ZnSiN2 [P3m1] ((0001) biaxial strain, ε∥ = +3.6%, ε⊥ = 0) was studied in GW (G0W0@PBE), where its theoretical minimum vertical band gap equals 1.131 eV.

NbTaSi2 (niobium tantalum silicide) [Cmmm] was studied in GGA-PBEsol, where its theoretical band gap equals 0.0 eV.

MgSiO3 [Imm2] was studied in r²SCAN (remark: doubtful), where its hole conductivity effective mass (directional harmonic mean) equals 1.349 m₀.

PbSi2 (lead silicide) [P3m1] was studied in LAK, where its cell volume per atom equals 27 Å³/atom.

Hf4NbN5 (hafnium niobium nitride) [I4/mmm] (under biaxial strain of +3% in the (001) plane) was studied in GGA-PBEsol, where its cell volume per atom equals 12 Å³/atom.

In10GaPb [C2] was studied in PET-OMAD-S (machine-learned potential) (remark: without LO-TO splitting), where its top zone-centre optical mode equals 120 cm⁻¹.

Within HSE, LaScO3 (lanthanum scandium oxide) [P3m1] (pressure: 12 GPa) (remark: doubtful: the step to a band edge, which was taken from another method's bands, may not hold here) is found to have a theoretical minimum vertical band gap of 5.670 eV. As measured, LaScO3 (Pnma) at ambient pressure has a band gap of 6.0 eV (onset of optical conductivity).

CaBe2As2 [P-3m1] (-2% uniaxial strain along [0001]) was studied in PET-OMAD-S+D3(BJ) (machine-learned potential), where its cell volume per atom equals 16 Å³/atom.

HfMo3N4 (hafnium molybdenum nitride) [P-3m1] was studied in AM05+SOC, where its theoretical band gap equals 0.0 eV.

Within SCAN, a nanosheet of PbI2 (lead iodide) is found to have an ionization potential (IP) of 6.6 eV.

Within GFN1-xTB (tight binding), Ti [Im-3m] is found to have a cell volume per atom of 18 Å³/atom. In the lab, it shows a volume of 17.68 Å³/atom (298 K, diffraction).

Cd3HgZnS5 (cadmium mercury zinc sulfide) [Cm] was studied in GGA-PBEsol, where its cell volume per atom equals 24 Å³/atom.

the Fe-Rh-Ni compound FeRhNi2 [Fm-3m] was studied in DFT-LDA (remark: doubtful: a missing or small moment may come from starting with too little spin, or none), where its DOS near EF (about ±0.2 eV) equals 1.609 states/eV per atom and its Fermi-surface average of vF equals 2.611 10⁵ m/s.

Within GGA-PBEsol, SnGe9 (tin germanide) [Cm] is found to have an E_f of 0.0 eV atom⁻¹.

Within MACE-MPA-0 (machine-learned potential), RuPtGeSi [P4mm] is found to have an E_f of -0.3 eV atom⁻¹.

orthorhombic CrVO4 [Cmcm] was studied in DFT-LDA, where its largest local spin magnetic moment μ_spin equals 2.532 μB. In experiments on it, the ordered moment is 2.1 μB (powder, for Cr, 4.2 K, low-resolution neutron diffraction).

rutile NbO2 was studied in DFT-LDA, where its DOS near EF (about ±0.2 eV) equals 0.490 states/eV per atom.

Within SevenNet-l3i5 (machine-learned potential), cubic PbZrO3 [Pm-3m] (relaxed from Pm-3m) is found to have a cell volume per atom of 15 Å³/atom. In the lab, PbZrO3 (Pbam) shows a volume of 14.27 Å³/atom (100 K, diffraction).

FeSb [P63/mmc] was studied in GGA-PBEsol (remark: doubtful), where its cell volume per atom equals 16 Å³/atom.

Within DFT-LDA, 1T-SnSSe (under biaxial strain of -1.5% in the (0001) plane) (remark: doubtful) is found to have a hole conductivity effective mass (directional harmonic mean) of 0.416 m₀.

Na2LaNdO4 [I-4m2] was studied in GGA-PBEsol, where its cell volume per atom equals 15 Å³/atom.

Within r²SCAN, the Pt-Pd-Cu-Al compound PtPd3CuAl3 [P4mm] is found to have a DOS near EF (about ±0.2 eV) of 0.370 states/eV per atom.

SbTaS4 [P-6m2] was studied in rVV10, where its E_f equals -0.5 eV atom⁻¹.

ReMn2Sn [Fm-3m] was studied in PET-OMat-S (machine-learned potential), where its polycrystalline shear modulus in the Voigt-Reuss-Hill approximation equals 40.16 GPa, its Hill-averaged Young's modulus equals 113.7 GPa, its stiffness matrix element C11 equals 252.1 GPa, its stiffness matrix element C12 equals 212.9 GPa, its stiffness matrix element C44 equals 64.70 GPa and its Poisson's ratio (Hill) equals 0.416.